DFT results

Task: estimate the DFT-PBEsol result for SnY4Mg3 (space group R-3m, No. 166) (uniaxial strain ∥ [11-20]: -1.6%).
Answer: volume per atom 25.7 Å3/atom

Task: estimate the DFT-PBEsol result for Sc2BaSe4O12 (space group P-1, No. 2).
Answer: volume per atom 15.7 Å3/atom

Q: What does DFT-PBEsol give for Hf2Pd2SiGe3 (space group Amm2)?
A: The volume per atom is 16.8 Å3/atom.

Task: estimate the DFT-r2SCAN result for BaRh3Ge2 (space group P6/mmm).
Answer: volume per atom 18.3 Å3/atom

Q: What does rev-vdW-DF2 give for MnSrCl4 (space group P2/m, No. 10)?
A: The volume per atom is 26.7 Å3/atom.

Q: What does DFT-HSE06 give for Mo (space group P6/mmm)?
A: The volume per atom is 15.8 Å3/atom.
Experimentally, Mo (Im-3m) has a volume of 15.57 Å³/atom (diffraction).

Task: estimate the rev-vdW-DF2 result for Sc2Na2SbCl5 (space group I4/mmm, No. 139) (at 1 GPa).
Answer: volume per atom 24.4 Å3/atom

Q: What does PET-OMat-S (machine-learned potential) give for V4W (space group R-3m)?
A: The volume per atom is 14.0 Å3/atom.